formula, symmetry, case, theory, remark, result, experimental value
L10 NiFe, -, "+3% uniaxial strain along [100], other dimensions held", WC, -, total magnetic moment per atom 1.65 Bohr magnetons per atom, "unstrained NiFe (alloy, Fm-3m): saturation moment per atom = 1.64 μB (magnetic induction)"
NaAg2BiBr6, R3, -, PET-OMat-S (machine-learned potential), -, polycrystalline shear modulus in the Voigt-Reuss-Hill approximation 4.74 GPa; VRH Young's modulus 13.29 GPa; C11 29.77 GPa; C12 20.27 GPa; C13 18.31 GPa; C33 30.05 GPa, -
Ca5TeSe4, Immm, -, DFT (PBEsol), without LO-TO splitting, ω_max(Γ) 239 1/cm, -
AuLaO2, P63/mmc, -, DFT (r2SCAN), doubtful, average electronic part of the relative permittivity 7.143; mean long-wavelength refractive index 2.673, -
SrNiCuZn, "R3m, No. 160", -, DFT (PBEsol), -, electronic density of states near the Fermi level (within about 0.2 eV) 0.514 states/eV per atom; Fermi-surface average of vF 4.990 10⁵ m/s, -
CuPdP, "P4/nmm, No. 129", -, DFT (PBEsol), -, electronic density of states near the Fermi level (within about 0.2 eV) 0.537 states/eV per atom; isotropically averaged Drude plasma energy 5.627 eV; intraband plasma frequency ωp (E ∥ ab) 5.894 eV; ωp ∥ c 5.049 eV; directionally averaged resistivity–mean free path product 9.151 10⁻¹⁶ Ω m²; basal-plane ρλ 8.334 10⁻¹⁶ Ω m², -
BaCa2S3, "Immm, No. 71", -, DFT (r2SCAN), -, formation energy from the elements -2.32 eV per atom, -
ZrHf3N4, "I4/mmm, No. 139", on the lattice of ZrTi3N4, DFT (PBEsol), -, resistivity ρ at 300 K 6.7 micro-ohm cm, -
SrAl2SiSn, P3m1, -, r²SCAN+SOC, -, volume 25.2 Å³/atom, -
InGa4P4Sb, "R3m, No. 160", -, PET-OMAD-S (machine-learned potential), without LO-TO splitting, ω_max(Γ) 362 1/cm, -
Ir2Ni, "P-3m1, No. 164", -2% uniaxial strain along [11-20], PBEsol+DMFT, -, maximum long-time d-shell magnetic moment in the paramagnetic phase 0.149 μ_B; largest unscreened (instantaneous) d-shell local moment 1.042 μ_B; quasiparticle mass enhancement 1.280, -
RbPBr6, "C2/m, No. 12", "+3% biaxial strain in the (001) plane, other dimensions held", DFT (r2SCAN), -, lowest q = 0 optical phonon frequency ν_opt (minus sign if imaginary) 23.19 1/cm, -